Computed values

Compound  Symmetry  System  Functional  Result  experiment
cubic perovskite BaRuO3  Pm-3m  -  PBEsol  crystallographic density D_x 7.509 g/cm^3; mean nearest-neighbor separation 2.158 angstrom; a 3.986 angstrom; Ba-site bond length averaged over the 12 nearest neighbours 2.819 angstrom  a = 4.006 Å (powder X-ray diffraction)
cubic Cu1 Pt7  Fm-3m  ε_[110] = -0.5%, uniaxial  EAM (force field)  V/N 14.5 Å3/atom  unstrained Cu1 Pt7 (Fm-3m): volume 14.77 Å³/atom (diffraction)